Simulation summary

Formula, Symmetry, Case, Theory, Remark, Result, lab value
Al3GaO6, "Cm, No. 8", -, DFT (PBEsol), -, electron effective mass 0.36 electron masses, -
rock-salt ZrN, Fm-3m, +0.8% biaxial strain in the (001) plane, DFT (PBEsol), -, density 7.314 g/cm³; mean distance to the nearest neighbour 2.270 Å; shortest distance from Zr to its first shell of neighbours 2.270 Å; longest distance from Zr to its first shell of neighbours 2.294 Å; strain normal to the (001) plane -0.288 %, "unstrained ZrN (fcc, Fm-3m): density = 7.09 g/cm³"
BaMg2Pb2, P4/nmm, +1.5% biaxial strain in the (001) plane, PET-OMat-S (machine-learned potential), -, volume 32 Å³ per atom, unstrained BaMg2Pb2 (P4/nmm): volume = 30.27 Å³/atom (diffraction)
AgCrP2Se6, -, "free-standing 2D crystal, +3.6% in-plane uniaxial strain perpendicular to the shortest lattice vector", SevenNet-0 (machine-learned potential), -, "energy relative to the unstrained cell 3.222 meV/atom; uniaxial stress, positive in tension 0.813 N/m", -
MoSi2Ti, "P21/m, No. 11", "-3.6% strain along the [001] axis, no transverse cell relaxation", DFT (PBE), -, density of states within about 0.2 eV of the Fermi level 0.440 states/eV per atom, -
PdPtSi4, "R-3m, No. 166", -, DFT (PBE), -, formation energy -0.1 eV per atom, -
SrVGeO5, C2/c, -, PBE+U, -, largest spin moment on one atom 1.030 μB, -
Hf2Se8SiZr, "Amm2, No. 38", external pressure of 0.5 GPa, rSCAN, doubtful: the gap is so narrow that the bands may be crossed or inverted, calculated smallest direct gap 0.168 eV, -